Computed values

Calculations on tetragonal LiMgSbO₄ (space group #91) with HSE06 hybrid DFT yield a theoretical least direct gap of 5.05 eV.

With HSE06 hybrid DFT, we obtain for tetragonal Ba₃Sc₂O₆ (space group #139) a theoretical least direct gap of 3.42 eV.

With HSE06 hybrid DFT, we obtain for orthorhombic SnGeSe₂ (space group #26) a theoretical least direct gap of 1.43 eV and a theoretical band gap with spin-orbit coupling of 1.02 eV.

With HSE06 hybrid DFT, we obtain for monoclinic CaLaCrVO₆ (space group #7) a theoretical least direct gap of 2.79 eV.

With HSE06 hybrid DFT, we obtain for C4H7O4N7 (space group P-1) a theoretical least direct gap of 2.97 eV.

With HSE06 hybrid DFT, we obtain for monoclinic KMgPO₄·6H₂O (space group #4) a theoretical least direct gap of 6.69 eV.

Calculations on BeAl2SiN4 (space group Pc) with HSE06 hybrid DFT yield a theoretical least direct gap of 6.54 eV.

With HSE06 hybrid DFT, we obtain for hexagonal actinium phosphide (space group #194) a theoretical least direct gap of 1.08 eV.

Calculations on tetragonal Rb₂K₄Zn₂O₅ (space group #136) with HSE06 hybrid DFT yield a theoretical least direct gap of 2.94 eV.

In experiments on InO(OH) (Pmn21), the optical gap is 3.7 eV (at an unstated temperature, by diffuse reflectance, on a powder). With HSE06 hybrid DFT, we obtain for orthorhombic indium oxyhydroxide (space group #31) a theoretical least direct gap of 3.54 eV.

Calculations on Mn3PaO6 (space group P1) with HSE06 hybrid DFT yield a theoretical least direct gap of 3.53 eV, a density of 6.61 g/cm³ and an energy above competing phases of 89 meV/atom.

Calculations on monoclinic Na₂GaH₅ (space group #15) with HSE06 hybrid DFT yield a theoretical least direct gap of 2.81 eV.

Calculations on MgHfN2 (space group I41/amd) with HSE06 hybrid DFT yield a theoretical least direct gap of 1.78 eV and a theoretical band gap with spin-orbit coupling of 1.72 eV.

With HSE06 hybrid DFT, we obtain for Zr2N2S (space group P-3m1) a theoretical least direct gap of 2.60 eV.

With HSE06 hybrid DFT, we obtain for parawollastonite (calcium metasilicate) a theoretical least direct gap of 6.73 eV.

With HSE06 hybrid DFT, we obtain for beta-metaboric acid a theoretical least direct gap of 8.55 eV.